Formula	Symmetry	Case	Theory	Remark	Result	experimental value
Mn₆MgInC₂ (manganese magnesium indium carbide)	Fm3̄m, no. 225	FM	PBEsol	-	net magnetic moment μ 0.95 Bohr magnetons per atom	-
SrPbHf2O6	I-42m	-	PBEsol	-	formation enthalpy -3.08 eV/atom	-
CsCl-type RuSi	-	uniaxially strained by -3% along [001]	PBEsol	-	lowest zone-center optical phonon frequency (negative if imaginary) 252.4 1/cm	-
Nb3Ir	Pm-3n	-	r2SCAN	-	lowest zone-center optical phonon frequency (negative if imaginary) 112.9 1/cm	-
PbO (lead oxide)	-	2D sheet, uniaxial ε = +2% along the shortest lattice translation	r2SCAN	-	valence band maximum below the vacuum level 5.07 eV	-
Pb₃SnRu₂O₉ (lead tin ruthenium oxide)	P4/mmm, no. 123	+2% equibiaxial strain in (100)	PET-OMat-S (machine-learned potential)	-	atomic volume 13.5 Å3/atom	-
MgAgAs-type HfNiSn	-	-	optB88-vdW	-	atomic volume 19.3 Å3/atom	volume = 18.77 Å³/atom (diffraction)
RbAlO₂ (rubidium aluminum oxide)	Fd3̄m, no. 227	+1.6% equibiaxial strain in (111)	PBEsol	-	E_strain 5.285 meV/atom; average in-plane stress (σxx + σyy)/2 (tensile > 0) 3.307 GPa	-
AlCoNi	P3m1	-	MACE-MPA-0 (machine-learned potential)	-	atomic volume 11.7 Å3/atom	-
Hf₂VC₃ (hafnium vanadium carbide)	C2/m, no. 12	-	PET-OMat-S (machine-learned potential)	-	total-energy difference E − E(ordered P2/m) -39.87 meV/atom	-
Cd₃MnAs₂I₂	P3m1, no. 156	FM	r2SCAN	-	highest spin magnetic moment among all atomic sites 4.281 μB	-
A15 Mo₃Ga	Pm3̄n, no. 223	+2.25% equibiaxial strain in (001)	MACE-MPA-0 (machine-learned potential)	-	atomic volume 15.8 Å3/atom	unstrained Mo3Ga (Pm-3n): volume = 15.05 Å³/atom (45 K, diffraction)
Zr3Ag	Pm-3m	-0.5% biaxial strain in the (001) plane	r2SCAN	without LO-TO splitting	highest-frequency Γ mode without LO–TO splitting 191 1/cm	-
CrTiCN	R3m, no. 160	-3% equibiaxial strain in (0001)	SevenNet-l3i5 (machine-learned potential)	-	atomic volume 9.1 Å3/atom	-
antifluorite Rb₂S	-	ε_biax = -3% in the (001) plane, all other strains zero	PBE	-	⟨dNN⟩ 3.311 Å; minimum first-shell distance around Rb 3.311 Å; longest Rb–neighbour distance in the first coordination sphere 3.311 Å	-
wurtzite InP	-	uniaxially strained by +3.6% along [0001]	GFN1-xTB (tight binding)	-	E_strain 10.66 meV/atom; σ (uniaxial, tension positive) 3.591 GPa	-
intermetallic GdPt₂Ga₂	P4/nmm, no. 129	-	PBE+U	-	formation enthalpy -0.93 eV/atom	-
ordered Ca₀.₅Sr₀.₅HfO₃	Amm2, no. 38	-	PBE	-	atomic volume 13.6 Å3/atom	-
ZnCd₅Te₆ (zinc cadmium telluride)	P31m, no. 157	+1% equibiaxial strain in (0001)	PBEsol	-	atomic volume 33.5 Å3/atom	-
gamma-TiCu	P4/nmm, no. 129	at a pressure of 1.5 GPa	EAM (force field)	-	lowest zone-center optical phonon frequency (negative if imaginary) 170.6 1/cm	-
YSc₂InN₄ (yttrium scandium indium nitride)	R3̄m, no. 166	uniaxially strained by -3.6% along [0001]	PET-MAD-S 1.6+D3(BJ) (machine-learned potential)	-	E_strain 16.88 meV/atom; σ (uniaxial, tension positive) -12.09 GPa	-
MnCoPd	I4mm	-	PBE	-	atomic volume 13.4 Å3/atom	-
CaCu5-type YCu₅	P6/mmm, no. 191	-	PET-OMat-S (machine-learned potential)	-	atomic volume 14.9 Å3/atom	volume = 14.81 Å³/atom (diffraction)
rutile SnO₂	-	uniaxially strained by -0.75% along [100]	PBE	-	E_strain 0.164 meV/atom; σ (uniaxial, tension positive) -0.575 GPa	-
Hf₂Cr₃CN₄	R3̄m, no. 166	-	SevenNet-l3i5 (machine-learned potential)	-	lowest zone-center optical phonon frequency (negative if imaginary) -222.6 1/cm	-
MgO (magnesium oxide)	P6₃mc, no. 186	fixed ZnO cell	PBE	-	polycrystalline shear modulus in the Voigt-Reuss-Hill approximation 48.75 GPa; Hill Young's modulus EH 127.7 GPa; elastic tensor component C11 183.3 GPa; elastic tensor component C12 93.96 GPa; elastic tensor component C13 62.76 GPa	unstrained MgO (cubic, Fm-3m): Young's modulus = 300 GPa (polycrystal, 293 K); unstrained MgO (phase not stated): shear modulus = 132 GPa (100 K, isotropic average)
CSi₂O₆	C2, no. 5	-	PBEsol	-	formation enthalpy -2.21 eV/atom	-
Pb₂MgS₂Se	P3̄m1, no. 164	+1% equibiaxial strain in (0001)	PBE0	-	computed band gap 1.52 eV	-
HfN (hafnium nitride)	P6₃mc, no. 186	-	PBEsol	-	formation enthalpy -1.35 eV/atom	HfN (B1, Fm-3m): formation enthalpy = -88.2 kcal/mol (298 K)
ZrSiO₄	P4/nbm, no. 125	-	SevenNet-0 (machine-learned potential)	-	formation enthalpy -2.99 eV/atom	ZrSiO4 (phase not stated): formation enthalpy = -2023.8 kJ/mol, or -3.4959 eV/atom (298 K)
wurtzite GaN	-	-	PBEsol	-	elastic Debye temperature θD 616.3 K	Debye temperature = 600 K (298 K)
W₂TiSnS₈ (tungsten titanium tin sulfide)	P6̄m2, no. 187	-	LDA	-	N(E) within ~0.4 eV of EF 0.230 states/eV per atom	-